Simulation summary

Compound; Space group; System; Functional; Remark; Result; lab value
Hf3Ta2NbC6; P-1; neutral Ta vacancy, 24-atom cell; MS-B86bl; -; DOS within ~0.4 eV of E_F 0.243 states/eV per atom; -
zirconium monosulfide (ZrS); P4/nmm; P dopant on a S site (P_S), substituted fraction x = 1/16; r2SCAN meta-GGA; -; DOS within ~0.4 eV of E_F 0.565 states/eV per atom; -
C3Sc2W2(001) surface; C2/m; film thickness 5.2 Å; DFT (PBEsol); -; vacuum work function 4.6 eV; -
ScV2; I4/mmm; -; DFT-LDA; doubtful: it includes the strain energy of another functional's geometry; ΔH_f 0.1 eV/atom; -
AlAu2La2; P4/mbm; -; SevenNet-l3i5 (machine-learned potential); doubtful: it relaxed to a cell whose proportions differ from the given one's by over 8%; cell volume per atom 26 A^3/atom; -
GaN4Sc2Y; Pm; Ti dopant on a Sc site (Ti_Sc) (site 2 of 2), substituted fraction x = 1/8; PET-OMat-S (machine-learned potential); -; substitution energy 0.3 eV; -
Fe3In; P6_3/mmc; -; r2SCAN meta-GGA; -; net spin moment 2.0 μB/atom; -
modified spinel zinc silicate; -; B dopant on a Si site (B_Si), substituted fraction x = 1/4; DFT (PBEsol); -; substitution energy 3.6 eV; -
Y4SeS2; R-3m; P substituting for S, 1 in 8; DFT (PBEsol); -; substitution energy 0.7 eV; -
Cu3AsS4; P-43m; Ta substituting for As, 1 in 4; mBEEF; doubtful: it includes the strain energy of another functional's geometry; substitution energy -2.8 eV; -
cubic SrTiO3; Pm-3m; -; B3PW91; -; "computed widest gap in the density of states around E_F 3.602 eV; computed ε(lowest unoccupied) − ε(highest occupied) 3.602 eV"; band gap 3.2 eV (powder, photoelectrochemical photocurrent spectrum)
CoPPd(100) surface; P4/nmm; film thickness 8.9 Å; DFT-LDA; doubtful: it includes the strain energy of another functional's geometry; surface energy per unit area 2.1 J m-2; -
Cu3Ni4Zn; I4/mmm; Ga dopant on a Zn site (Ga_Zn), substituted fraction x = 1/4; r2SCAN meta-GGA; -; substitution energy -0.9 eV; -
nitinol (TiNi); P4/nmm; -; r2SCAN meta-GGA; -; DOS within ~0.4 eV of E_F 1.123 states/eV per atom; -
MnPdSi2Y(100) surface; I-4m2; film thickness 6.0 Å; DFT (PBEsol); -; "DOS within ~0.2 eV of E_F 0.832 states/eV per atom; spin polarisation in the vicinity of the Fermi level -13.57 %; highest spin moment of any atom 3.091 μ_B"; -
Cu2Ge2U; I4/mmm; -; r2SCAN meta-GGA; -; "DOS within ~0.4 eV of E_F 0.539 states/eV per atom; spin polarisation in the vicinity of the Fermi level 60.15 %; highest spin moment of any atom 2.506 μ_B"; ordered moment 1.6 μB (ThCr2Si2 type, for U)
Ir3W(111) surface; Pm-3m; film thickness 6.7 Å; DFT (PBEsol); -; DOS within ~0.2 eV of E_F 0.687 states/eV per atom; -
B2Ba2O6Sr; C2/m; -; DFT (PBEsol); -; ΔH_f -2.9 eV/atom; -
Pd3Te2; -; (010) thin film, about 11 Å thick, with sulfur in place of the outermost tellurium; HSE06 hybrid DFT; -; vacuum work function 5.1 eV; -
AlCoTa4(110) surface; P4/mcc; film thickness 8.8 Å; r2SCAN meta-GGA; -; DOS within ~0.2 eV of E_F 1.096 states/eV per atom; -
Co3FeSc4(100) surface; I4/mmm; film thickness 8.7 Å; r2SCAN meta-GGA; -; computed bandgap energy 0.0 eV; -
Ag3In7Sn2; P3m1; neutral Sn-on-In antisite (Sn_In) (site 2 of 7), simulation box of 36 atoms; DFT-LDA; -; DOS within ~0.4 eV of E_F 0.394 states/eV per atom; -
Bi4Sb2Se3Te6; P3m1; neutral Bi vacancy (site 1 of 4), 45-atom cell; rVV10; doubtful: the moment doesn't fit the electron count, so bands are partly filled on this k-mesh; "total spin moment per cell 1.306 μ_B; highest spin moment of any atom 0.194 μ_B"; -
Ru3W(100) surface; I4/mmm; film thickness 9.5 Å; r2SCAN meta-GGA; -; vacuum work function 4.6 eV; -